Within AM05, Al1 Au2 Cu1 [I-4m2, #119] is found to have a volume of 14.9 Å³/atom.

Within GGA-PBEsol, cubic scandium nitride is found to have a volume of 11.1 Å³/atom. As measured, ScN (Fm-3m) has a volume of 11.39 Å³/atom (diffraction).

Within GGA-PBE, As2 Mg2 Sr1 [P-3m1, #164] is found to have a volume of 25.8 Å³/atom.

NaAlSi [P4/nmm] was studied in DFT-LDA, where its volume equals 19.9 Å³/atom. In the lab, it shows a volume of 21.03 Å³/atom (diffraction).

Within PET-MAD-S 1.6 (machine-learned potential), Li (lithium) [Im-3m, #229] (P = 0.5 GPa) is found to have a volume of 20.5 Å³/atom. When Li (Im-3m) at ambient pressure is measured, the volume is 21.61 Å³/atom (293 K, diffraction).

C1 N1 V1 W1 [R3m, #160] was studied in LAK, where its volume equals 10.0 Å³/atom.

Within PET-OMAD-S (machine-learned potential), Al1 Ru3 [Pm-3n, #223] is found to have a volume of 13.7 Å³/atom.

B1 cadmium telluride was studied in r²SCAN, where its volume equals 28.2 Å³/atom. In experiments on CdTe (F-43m), the volume is 34.01 Å³/atom (diffraction).

Within DFT-LDA, niningerite (magnesium sulfide) is found to have a volume of 16.9 Å³/atom. In the lab, MgS (Fm-3m) shows a volume of 17.61 Å³/atom (diffraction).

NbFeSb (niobium iron antimonide) [F-43m, #216] was studied in WC, where its volume equals 17.1 Å³/atom.

Al4 Sr1 [I4/mmm, #139] was studied in r2SCAN+D3(BJ), where its volume equals 21.7 Å³/atom.

C1 Ti1 Zr1 [R3m, #160] was studied in r²SCAN, where its volume equals 15.2 Å³/atom.

Within GFN1-xTB (tight binding), gamma-CuBr [F-43m] (at 1.5 GPa) is found to have a volume of 23.8 Å³/atom. Measurements on CuBr (F-43m) at ambient pressure find a volume of 23.09 Å³/atom (diffraction).

CsCl-type ruthenium aluminide was studied in WC, where its volume equals 13.4 Å³/atom. Measurements on it find a volume of 13.39 Å³/atom (diffraction).

Al1 Mo1 Ru2 [Fm-3m, #225] was studied in PET-OMAD-S (machine-learned potential), where its volume equals 13.9 Å³/atom.

Al2 As1 Ga1 N2 [I-4m2, #119] was studied in GGA-PBEsol, where its volume equals 14.1 Å³/atom.

Within DFT-LDA, K2ZnF4 [I4/mmm] is found to have a volume of 14.3 Å³/atom. When it is measured, the volume is 15.42 Å³/atom (diffraction).

Within r²SCAN, Li2ZrN2 (lithium zirconium nitride) [P-3m1, #164] (biaxial ε_∥ = -1.6%, (0001) plane) is found to have a volume of 9.9 Å³/atom.

Within r²SCAN, NiCuAl [P3m1] is found to have a volume of 12.1 Å³/atom.

V3W [Fm-3m] was studied in GGA-PBEsol, where its volume equals 13.6 Å³/atom.

Within r²SCAN, C54 niobium disilicide is found to have a volume of 14.7 Å³/atom. In the lab, NbSi2 (P6222) shows a volume of 14.60 Å³/atom (diffraction).

rock-salt RbI [Fm-3m] was studied in GGA-PBEsol, where its volume equals 48.5 Å³/atom. Measurements on it find a volume of 49.21 Å³/atom (diffraction).

Mg2 O3 Zn1 [I4/mmm, #139] (biaxial ε_∥ = +0.75%, (001) plane) was studied in PET-OMat-S (machine-learned potential), where its volume equals 9.9 Å³/atom.

Ge (germanium) (P = 0.5 GPa) was studied in GGA-PBEsol, where its volume equals 22.6 Å³/atom. In the lab, Ge (Fd-3m) at ambient pressure shows a volume of 22.63 Å³/atom (298 K, diffraction).

hexagonal Na3P [P63/mmc] was studied in PET-OMat-S (machine-learned potential), where its volume equals 23.6 Å³/atom. Experiment gives it a volume of 23.32 Å³/atom (165 K, diffraction).

Ruddlesden-Popper strontium orthotitanate (P = 8 GPa) was studied in GGA-PBEsol, where its volume equals 12.8 Å³/atom. In the lab, Sr2TiO4 (I4/mmm) at ambient pressure shows a volume of 13.58 Å³/atom (diffraction).

Be1 Cd1 S1 Se1 [R3m, #160] was studied in GGA-PBEsol, where its volume equals 20.7 Å³/atom.

Within GGA-PBEsol, smithsonite (ZnCO3) [R-3c] (at 10 GPa) is found to have a volume of 8.7 Å³/atom. In the lab, ZnCO3 (R-3c) at ambient pressure shows a volume of 9.39 Å³/atom (diffraction).

Within r²SCAN, As1 C1 Hf1 Zr1 [P3m1, #156] is found to have a volume of 16.2 Å³/atom.

Within GGA-PBE, dolomite CaMgC2O6 [R-3] is found to have a volume of 11.0 Å³/atom. In the lab, it shows a volume of 10.69 Å³/atom (diffraction).

In1 Rh2 Ti1 [Fm-3m, #225] was studied in GGA-PBEsol, where its volume equals 15.3 Å³/atom.

Within SCAN, wurtzite beryllium oxide (P = 10 GPa) is found to have a volume of 6.6 Å³/atom. As measured, BeO (P63mc) at ambient pressure has a volume of 6.90 Å³/atom (diffraction).